{"formula": "baddeleyite-type HfO2", "xc": "DFT-HSE06", "cell parameter a [Å]": 5.113, "b [Å]": 5.163, "c lattice constant [Å]": 5.285, "β [deg]": 99.60, "measured": "a = 5.117, b = 5.175, c = 5.291 Å (on the paper's own axes)"}
{"formula": "Co2MnGe", "sg": "Fm-3m", "xc": "BLYP", "cell parameter a [Å]": 5.823, "measured": "a = 5.75 Å (L2_1)"}
{"formula": "α-KHF2", "sg": "I4/mcm", "xc": "optB88-vdW", "cell parameter a [Å]": 5.637, "c lattice constant [Å]": 6.712, "measured": "a = 5.668, c = 6.801 Å (X-ray diffraction)"}
{"formula": "B2 PdAl", "xc": "SCAN", "cell parameter a [Å]": 3.031, "measured": "a = 3.036 Å (β)"}